Calculated properties

1. SnZrWSe6 (P3m1): r2SCAN+rVV10 calculated energy gap 0.00 eV
2. SiSn (#166): GGA-PBEsol mean atomic volume 26.6 Å³/atom
3. manganese pyrophosphate (#14): LDA (remark: not the ground state) mean atomic volume 10.9 Å³/atom; vs experiment: Mn2P2O7 (C2/m): volume = 11.45 Å³/atom (diffraction)
4. zirconium molybdenum nitride (ZrMo5N6) (#12), +0.8% (001) biaxial strain: r²SCAN N(E) within ~0.4 eV of E_F 0.381 states/eV per atom, strain energy per atom 2.325 meV atom⁻¹, direction-averaged in-plane stress σ_ip (positive for tension) 4.716 GPa
5. zinc arsenide (#224): GGA-PBE mean atomic volume 21.2 Å³/atom; vs experiment: volume = 19.61 Å³/atom (diffraction)
6. zirconium titanium tin sulfide (ZrTiSn2S8), freestanding sheet, isotropic in-plane strain of +2%: PET-OMAD-S (machine-learned potential) strain energy per atom 7.228 meV atom⁻¹, average in-plane stress (tensile positive) 1.487 N/m
7. nickel (#225): AM05 N(E) within ~0.2 eV of E_F 1.625 states/eV per atom, average electron speed at the Fermi level 2.950 10⁵ m/s, spin polarization near the Fermi level -79.33 %, Hill-averaged shear modulus G_H 115.3 GPa, E_VRH 297.3 GPa, second-order elastic constant C11 329.5 GPa; vs experiment: shear modulus = 76 GPa (typical value), Young's modulus = 210 GPa (fcc), C11 = 246.5 GPa (fcc)
8. CsCl-type CoFe: MS2 total magnetic moment per atom 2.37 Bohr magnetons per atom; vs experiment: saturation moment per atom = 2.35 μB (CsCl type (B2), atomically ordered)
9. Ge2BiSb3Te8 (#160): PET-MAD-S 1.6 (machine-learned potential) compression modulus 44 GPa
10. lithium iron nitride (LiFeN) (#186), uniaxial strain ε = -1.5% along [0001]: GGA-PBEsol (remark: doubtful: the gap is so narrow that the bands may be crossed or inverted) calculated direct band gap 0.620 eV
11. Ag4AsI (#139): PET-OMAD-S (machine-learned potential) compression modulus 62 GPa
12. PbGeO2, freestanding sheet: rev-vdW-DF2 CBM effective mass 0.64 mₑ
13. SrAsFeMnO6 (#146): PBE+U (remark: not the ground state) max. atomic spin moment m_s 4.269 Bohr magnetons
14. strontium niobium ruthenium oxide (Sr3NbRu2O9) (#65), +2% (001) biaxial strain: GGA-PBE mean atomic volume 13.1 Å³/atom
15. Hf3S5Te, freestanding sheet: GGA-PBE (remark: without LO-TO splitting) highest phonon wavenumber at q = 0 (without LO–TO splitting) 308 1/cm
16. La4Y2O9 (C2/m), +1% biaxial strain in the (001) plane: LAK CBM effective mass 1.24 mₑ
17. intermetallic Fe2Pt3Pd3 (#99), ε_biax = -2.25% in the (001) plane, all other strains zero: EAM (force field) strain energy per atom 23.19 meV atom⁻¹, direction-averaged in-plane stress σ_ip (positive for tension) -12.50 GPa
18. Pb2Ge2Se3Te3 (#8): GGA-PBE mean atomic volume 29.4 Å³/atom
19. magnesium metastannate (#155): GGA-PBEsol hole effective mass (harmonic mean over directions) 2.041 mₑ
20. niobium tantalum nitride (Nb4TaN5) (#12): PET-OMat-S (machine-learned potential) compression modulus 281 GPa
21. lithium tantalum niobium oxide (Li2TaNbO6) (#146), +2.4% (0001) biaxial strain: GGA-PBE strain energy per atom 7.361 meV atom⁻¹, direction-averaged in-plane stress σ_ip (positive for tension) 4.664 GPa
22. demicheleite-(Cl) (bismuth sulfochloride), uniaxial strain ε = +1% along [010]: PBE+D3(BJ) maximum distance from S to its first-shell neighbors 2.721 Å, average strain perpendicular to the loading direction -0.388 %
23. rock-salt rubidium bromide (#225): GW (G0W0 from PBE) calculated energy gap 6.87 eV; vs experiment: band gap = 7.7 eV (single crystal)
24. Heusler Ru2FeSn: SevenNet-l3i5 (machine-learned potential) formation energy per atom 0.03 eV per atom